tetragonal sodium tetrathiophosphate was studied in DFT (LDA) (remark: the highest polar mode's), where its TO phonon at Γ equals 556 cm⁻¹.
haydeeite (Cu3MgO6H6Cl2) was studied in B3LYP, where its net magnetic moment equals 0.2 μB/atom.
tetragonal titanium dodecaberyllide was studied in PBE0, where its bulk modulus equals 132 GPa. In experiments on TiBe12 (I4/mmm), the bulk modulus is 117 GPa.
Cs2W3O9(TeO3) [P63] was studied in BEEF-vdW, where its bulk modulus equals 43 GPa.
Within DFT-PBEsol, zinc-blende GaP [F-43m] is found to have a static dielectric constant of 13. In experiments on GaP (F-43m), the static permittivity is 11.1 (zincblende, 298 K).
Within r²SCAN0, calcium magnesium orthosilicate olivine is found to have an elastic constant C33 of 242 GPa, an elastic constant C44 of 67.1 GPa and an elastic constant C66 of 54.8 GPa.
Within DFT-PBEsol, SnGa2GeS6 [Fdd2, orthorhombic] is found to have a volume of 23 Å³/atom. When SnGa2GeS6 (Fdd2) is measured, the volume is 23.79 Å³/atom (298 K, diffraction).
Within PBE+U, 2H-WSe2 [P63/mmc] is found to have a lattice constant a of 3.337 Å and a lattice constant c of 15.137 Å. Experimentally, it has a = 3.282, c = 12.96 Å (2H hexagonal, quoted from earlier work).
rhombohedral titanous fluoride was studied in HSE06+D3, where its volume equals 14 Å³/atom. As measured, it has a volume of 14.53 Å³/atom (diffraction).
cobalt iron silicide (Co2FeSi) [Fm-3m, cubic] (r2SCAN-optimized structure) was studied in RPA (remark: from ferromagnetic hcp Co), where its formation energy equals -0.3 eV/atom. Measurements on Co2FeSi (Fm-3m) find a formation enthalpy of -154 kJ/mol (powder, 298 K, high-temperature direct synthesis calorimetry).
bixbyite-type dithulium trisulfide was studied in MS2, where its formation energy equals -2.2 eV/atom.
Within OFR2, diiridium trisulfide [Pbcn, orthorhombic] is found to have a lattice constant a of 8.471 Å, a lattice constant b of 6.015 Å and a lattice constant c of 6.150 Å.
the Ti-Ag compound Ti2Ag [I4/mmm, tetragonal] was studied in PET-MAD (a learned potential that was trained on r²SCAN), at its own relaxed structure and not DFT's, where its formation energy equals 0.0 eV/atom. Experimentally, Ti2Ag (I4/mmm) has a formation enthalpy of -6.901 kJ/mol (powder, direct synthesis calorimetry).
chromic chloride [C2/m, monoclinic] was studied in DFT (LDA), where its lattice constant a equals 5.767 Å, its lattice constant b equals 9.978 Å, its lattice constant c equals 5.929 Å and its cell angle β equals 108.16 degrees. When it is measured, a = 5.959, b = 10.321, c = 6.114 Å (monoclinic layered, 298 K, single crystal diffraction, on the paper's own axes).
Within evGW0, rubidium gold iodide (RbAuI3) [C2/m, monoclinic] (r2SCAN+rVV10 optimized structure) is found to have a calculated least direct gap of 1.33 eV.
Within rVV10, hexagonal Laves phase Fe2Nb is found to have a spin moment of Nb of 0.10 μB and a spin moment of Fe of 1.37 μB.
Within DFT-r2SCAN, natalyite (VNaSi2O6) is found to have a formation energy of -2.8 eV/atom.
ErPO4 [I41/amd] was studied in DFT-HSE06 (remark: without LO-TO splitting), where its highest zone-center phonon frequency equals 1080 cm-1. Measurements on it find a highest zone-centre phonon of 1058 cm⁻¹ (295 K, micro-Raman).
Within B3LYP, gamma-disilver tungstate [Fd-3m, cubic] is found to have a calculated least direct gap of 3.67 eV. Measurements on it find a band gap of 3.21 eV (powder, diffuse reflectance).
Within BEEF-vdW, BaPdI4O12 [P1, triclinic] is found to have a volume of 19 Å³/atom. In the lab, it shows a volume of 16.60 Å³/atom (293 K, diffraction).
rock salt NaCl was studied in revPBE+D3 (remark: without LO-TO splitting), where its highest zone-center phonon frequency equals 181 cm-1. When NaCl (Fm-3m) is measured, the highest zone-centre phonon is 164 cm⁻¹ (film, far-infrared transmission).
V2GeC [P63/mmc, hexagonal] was studied in DFT-r2SCAN, where its bulk modulus equals 196 GPa. As measured, it has a bulk modulus of 165 GPa (MAX phase).
Within r²SCAN+rVV10, CeOs4P12 [Im-3] is found to have a spin moment of Ce of 0.53 μB.
Within r²SCANh, pyrite-type platinum diantimonide is found to have an isotropic shear modulus of 76.4 GPa, an isotropic Young's modulus of 190 GPa, an isotropic Poisson's ratio of 0.244, an elastic constant C11 of 261 GPa, an elastic constant C12 of 54.6 GPa and an elastic constant C13 of 54.6 GPa. When it is measured, the C11 is 260 GPa (pyrite, single crystal, 298 K, ultrasonic pulse-echo) and the C12 is 68 GPa (pyrite, single crystal, 298 K, ultrasonic pulse-echo).
Within DFT (LDA), α-gallium mononitride is found to have a volume of 11 Å³/atom. Measurements on it find a volume of 11.52 Å³/atom (diffraction).
hcp elemental terbium [P63/mmc, hexagonal] was studied in AM05, where its lattice constant a equals 3.568 Å and its lattice constant c equals 5.590 Å. In experiments on Tb (P63/mmc), a = 3.604, c = 5.698 Å (hexagonal).
lead bismuth selenide (Pb7Bi4Se13) [C2/m, monoclinic] was studied in DFT-PBE, where its formation energy equals -0.5 eV/atom.
the Li-Al compound Li3Al2 [R-3m, rhombohedral] was studied in r²SCAN0, where its lattice constant a equals 4.428 Å and its lattice constant c equals 14.225 Å. Experiment gives it a = 4.508, c = 14.259 Å.
cubic calcium zirconium trioxide [Pm-3m, cubic] was studied in DFT-HSE06, where its formation energy equals -3.2 eV/atom. Experimentally, CaZrO3 (perovskite, Pnma) has a formation enthalpy of -1766.9 kJ/mol (298.15 K).
Within r²SCANh, indium(II) telluride-II (remark: the same as without the splitting, since it is a metal in r²SCANh) is found to have a highest phonon at Γ with LO-TO splitting of 80.9 cm⁻¹.
Within DFT-HSE06, barium gadolinium indium telluride (Ba2GdInTe5) [Cmc21, orthorhombic] (r2SCAN+rVV10 optimized structure) is found to have a calculated band gap of 1.4 eV.
Within DFT (LDA), CsCl-type IrZr is found to have a lattice constant a of 3.246 Å. Experimentally, it has a = 3.318 Å (diffraction).